MACE-MPA-0 (machine-learned potential) run on ruthenium cobalt nickel silicide RuCoNi2Si8 (R-3m) finished: ΔEf = -0.39 eV per atom
PBE run on LaScAl2O6 (Imm2) finished: ΔEf = -3.22 eV per atom
PBE+U run on ordered Rb0.5K0.5NiF3 (P4/mmm) finished: ΔEf = -2.66 eV per atom
SevenNet-0 (machine-learned potential) run on β-SbO2 (C2/c) finished: ΔEf = -1.41 eV per atom; vs lab value: SbO2 (Pna21): formation enthalpy -453.6 kJ/mol (298 K, Kubaschewski thermochemical tables)